Calculated properties

| Formula | Symmetry | Functional | Remark | Result | measured |
|---|---|---|---|---|---|
| CdBe2Se3 | Cmc21 | HSE06 | - | calculated minimum direct energy gap 3.44 eV | - |
| orthorhombic MgBe2Se3 | Cmc21 | HSE06 | - | calculated minimum direct energy gap 4.45 eV; calculated band gap with SOC 4.23 eV; crystal density 3.91 g/cc; decomposition energy ΔE_d (compound minus competing phases) 33 meV/atom | - |
| rhombohedral Ca3Al2O6 (tricalcium aluminate) | R-3c | HSE06 | - | calculated minimum direct energy gap 5.15 eV; crystal density 2.98 g/cc; decomposition energy ΔE_d (compound minus competing phases) 41 meV/atom | Ca3Al2O6 (Pa-3): density 3.04 g/cm³ (293 K) |
| Mg2InPN4 | Pmn21 | HSE06 | - | calculated minimum direct energy gap 3.24 eV | - |
| monoclinic ordered Sb2Se1.5S1.5 | P21/m | HSE06 | - | calculated minimum direct energy gap 1.64 eV | Sb2Se1.5S1.5 (alloy, Pnma): band gap 1.33 eV (nanostructure, optical absorption) |
| CdAlSbSe | Pmn21 | HSE06 | - | calculated minimum direct energy gap 1.48 eV | - |
| ZrW2O8 | C2/c | HSE06 | - | calculated minimum direct energy gap 5.05 eV | ZrW2O8 (P213): band gap 4.0 eV |
| SrGeO3 | Pm-3m | HSE06 | - | calculated minimum direct energy gap 2.73 eV | smallest direct gap 3.5 eV (cubic perovskite) |
| hexagonal Te2Se | P63mc | HSE06 | - | calculated minimum direct energy gap 0.96 eV; calculated band gap with SOC 0.51 eV | - |
| rock-salt RbBr | Fm-3m | HSE06 | - | calculated minimum direct energy gap 5.44 eV | band gap 7.51 eV (NaCl structure) |
| orthorhombic CaSn2O3 | Pnma | HSE06 | - | calculated minimum direct energy gap 2.18 eV | - |
| monoclinic ZrSnSe4 | P2/m | HSE06 | - | calculated minimum direct energy gap 0.93 eV | - |
| monoclinic Zn4O(AsO4)2 | P21/c | r2SCANh | - | calculated minimum direct energy gap 3.51 eV; calculated band gap with SOC 3.51 eV; crystal density 5.18 g/cc; decomposition energy ΔE_d (compound minus competing phases) 0 meV/atom | - |
| Na4AgF5 | Immm | HSE06 | - | calculated minimum direct energy gap 4.57 eV | - |
| rhombohedral Sr4FeO6 | R-3c | HSE06 | - | calculated minimum direct energy gap 2.84 eV | - |
| cubic Ba2InSbO6 | Fm-3m | HSE06 | - | calculated minimum direct energy gap 2.71 eV; calculated band gap with SOC 2.71 eV; crystal density 7.12 g/cc; decomposition energy ΔE_d (compound minus competing phases) -56 meV/atom | Ba2InSbO6 (tetragonal): density 7.33 g/cm³ |
| orthorhombic K2ZnO2 | Ibam | HSE06 | - | calculated minimum direct energy gap 3.62 eV; crystal density 3.44 g/cc; decomposition energy ΔE_d (compound minus competing phases) -16 meV/atom | density 3.36 g/cm³ (single crystal, directly measured, not X-ray) |
| monoclinic LaGeSe3 | P21/c | HSE06 | - | calculated minimum direct energy gap 2.51 eV | - |
| wurtz-stannite Li2CdSnS4 | - | HSE06 | - | calculated minimum direct energy gap 3.09 eV | band gap 3.26 eV (orthorhombic) |
| triclinic Bi4Ta2O11 | P-1 | HSE06 | - | calculated minimum direct energy gap 4.08 eV | - |
| PrScO3 | Pnma | HSE06 | 4f levels left out | calculated minimum direct energy gap 6.11 eV; calculated band gap with SOC 6.08 eV | band gap 4.74 eV |
| tetragonal In2TeS4 | I4/m | r2SCAN | - | calculated minimum direct energy gap 2.09 eV | - |
| rhombohedral Na4CdP2 | R-3m | HSE06 | - | calculated minimum direct energy gap 1.58 eV; calculated band gap with SOC 1.40 eV; crystal density 2.38 g/cc; decomposition energy ΔE_d (compound minus competing phases) -1 meV/atom | - |
| rhombohedral Cs2AgGaF6 | R-3m | HSE06+D3 | - | calculated minimum direct energy gap 4.97 eV; crystal density 5.19 g/cc; decomposition energy ΔE_d (compound minus competing phases) 14 meV/atom | - |